{"formula": "Mg3N2", "sg": "R-3c", "xc": "r²SCAN", "calculated Eg [eV]": 1.8, "experimental value": "Mg3N2 (Ia-3): band gap = 2.8 eV"}
{"formula": "BS", "sg": "I4/m", "xc": "r²SCAN", "static dielectric constant κ": 7}
{"formula": "orthorhombic O10Po2Ti3", "sg": "Pbcn", "xc": "HSE06", "total magnetic moment per atom [Bohr magnetons per atom]": 0.0}
{"formula": "(102) orthorhombic dichromium carbide surface", "sg": "Pbcn", "xc": "r²SCAN", "workfunction [eV]": 4.7}
{"formula": "Ti3Be2C4", "sg": "R-3m", "xc": "r²SCAN", "heat of formation [eV/atom]": -0.7}
{"formula": "tetragonal GeHg2Te4", "sg": "I-4", "case": "temperature: 300", "xc": "r2SCAN+rVV10", "lattice contribution to the c-axis thermal conductivity at 300 K from Boltzmann transport theory at the r2SCAN level [W m-1 K-1]": 0.78, "experimental value": "thermal conductivity = 1 W/(m K) (polycrystal, 323 K, less the electrons' part)"}
{"formula": "cubic CoGa2", "sg": "Fm-3m", "xc": "r²SCAN", "volume per atom [A^3/atom]": 15}
{"formula": "orthorhombic RhTc", "sg": "Pmma", "case": "spin-orbit: if heavy", "xc": "anisotropic Eliashberg theory in r2SCAN", "superconducting transition temperature from anisotropic Eliashberg theory in r2SCAN, including any correction for spin-orbit coupling [K]": 0.2}
{"formula": "monoclinic Ga8Sn3Te17", "sg": "Pm", "xc": "an independent-particle absorption spectrum (r2SCAN+rVV10, shifted to HSE06's gap)", "long-wavelength birefringence in the independent-particle approximation": 0.535, "spread of the absorption onset energy E_onset between polarisations [eV]": 0.36, "index of refraction n(λ → ∞) at the independent-particle level": 3.60, "ε∞ (IPA)": 12.94, "maximum theoretical power conversion efficiency (PCE) of a solar absorber layer 50 nm thick [%]": 9.6, "calculated energy of the absorption threshold above the fundamental gap [eV]": 0.38}
{"formula": "tetragonal scheelite BiVO4", "sg": "I41/a", "xc": "r2SCAN+D4", "heat of formation [eV/atom]": -2.2}
{"formula": "rhombohedral Ni7O10Se", "sg": "R-3m", "xc": "r2SCAN+U", "volume per atom [A^3/atom]": 10}
{"formula": "rhombohedral AlCdSbTe", "sg": "R3m", "case": "temperature: 600, bands: hse06, doping: 19", "xc": "Boltzmann transport at a constant relaxation time (r2SCAN's bands fitted to HSE06's, with spin-orbit coupling)", "S (ne = 10¹⁹ cm⁻³, T = 600 K, constant τ) [uV/K]": -188, "conductivity effective mass m*c for 10¹⁹ cm⁻³ n-type doping at 600 K [m_0]": 0.15, "electron Fermi-surface complexity factor (carrier density 10¹⁹ cm⁻³, T = 600 K)": 1.5, "(S²σ)_max for electron doping (CRTA, τ = 10 fs, T = 600 K) [μW/(cm K²)]": 39.4, "maximum n-type power factor along the best axis at 600 K (τ = 10 fs) [μW/(cm K²)]": 51.4, "peak σS² along the most favorable axis relative to σS² along the least favorable axis at equal n-type doping (600 K)": 3.1}
{"formula": "monoclinic BaO6Sr2U", "sg": "Pc", "xc": "HSE06", "heat of formation [eV/atom]": -3.2}
{"formula": "trigonal HgPSb", "sg": "P3m1", "xc": "r2SCAN+rVV10", "bulk modulus B0 [GPa]": 38}
{"formula": "rhombohedral AlGe2P", "sg": "R3m", "xc": "r²SCAN", "calculated Eg [eV]": 0.7}
{"formula": "monoclinic dysprosium(III) oxide", "sg": "C2/m", "xc": "HSE06", "remark": "4f levels left out", "calculated Eg [eV]": 5.6, "experimental value": "Dy2O3 (Ia-3): band gap = 5.0 eV"}
{"formula": "hexagonal AlFe3Sn2", "sg": "P6/mmm", "xc": "r²SCAN", "volume per atom [A^3/atom]": 17}
{"formula": "PbHfV2O8", "sg": "P21/c", "xc": "r2SCAN+U", "volume per atom [A^3/atom]": 12}
{"formula": "tetragonal C2GeSi", "sg": "P-4m2", "case": "start: r²SCAN", "xc": "GW (G0W0 from r2SCAN)", "calculated Eg [eV]": 2.5}
{"formula": "monoclinic O5TiW", "sg": "Cm", "xc": "r²SCAN", "volume per atom [A^3/atom]": 13}
{"formula": "orthorhombic B3BeTi2", "sg": "Imm2", "xc": "r²SCAN", "total magnetic moment per atom [Bohr magnetons per atom]": 0.0}
{"formula": "K2Sc2Se3", "sg": "R-3m", "xc": "r²SCAN", "heat of formation [eV/atom]": -1.6}
{"formula": "tetragonal Al2KNaTe4", "sg": "P4/mcc", "xc": "r²SCAN", "bulk modulus B0 [GPa]": 22}
{"formula": "hexagonal La5Mg3N7", "sg": "P6_3/mmc", "xc": "r²SCAN", "volume per atom [A^3/atom]": 17}
{"formula": "monoclinic rhenium selenide sulfide", "sg": "C2/c", "case": "temperature: 300", "xc": "Boltzmann equation in r2SCAN+rVV10", "orientation-averaged phonon thermal conductivity at 300 K from r²SCAN Boltzmann transport calculations [W m-1 K-1]": 32.89, "lattice contribution to the thermal conductivity along the least conducting axis at 300 K, calculated by solving the BTE with the r²SCAN functional [W m-1 K-1]": 1.85, "κL,max/κL,min (r2SCAN+vdW, 300 K)": 26.7, "r2SCAN+vdW average phonon linewidth-to-frequency ratio at 300 K [%]": 0.2, "wave-like tunneling fraction of the lattice thermal conductivity at 300 K from the Boltzmann transport equation with r2SCAN [%]": 1.00}
{"formula": "orthorhombic CoPaRe", "sg": "Imma", "xc": "r²SCAN", "shear modulus [GPa]": 16, "Young modulus [GPa]": 47}
{"formula": "Sr8Ni7H24", "sg": "Pm-3m", "xc": "r²SCAN", "total magnetic moment per atom [Bohr magnetons per atom]": 0.0}
{"formula": "cubic Al2CTa3", "sg": "P4_132", "xc": "r2SCAN, from the optical spectrum", "intraband plasma energy ħω_p [eV]": 2.21}
{"formula": "(110) tetragonal GaGeNaSe4 surface", "sg": "I-4", "xc": "r2SCAN+rVV10", "remark": "may be polar", "surface energy γ [J m⁻²]": 0.6}
{"formula": "rhombohedral IrRhSe3", "sg": "R-3", "case": "wavelength: 980, thickness: 1500, diameter: 20, bias: 2, gap: HSE06, bands: hse06", "xc": "AMSET (on HSE06's bands)", "electron mobility (μe) in the PD [cm²/(V s)]": 270.4, "μh (photodiode) [cm²/(V s)]": 1443.9}
{"formula": "Ga3AlP4", "sg": "I-42m", "xc": "HSE06", "heat of formation [eV/atom]": -0.6}
{"formula": "tetragonal AlPt4TiZn2", "sg": "P4/mmm", "xc": "GGA-PBEsol", "volume per atom [A^3/atom]": 14}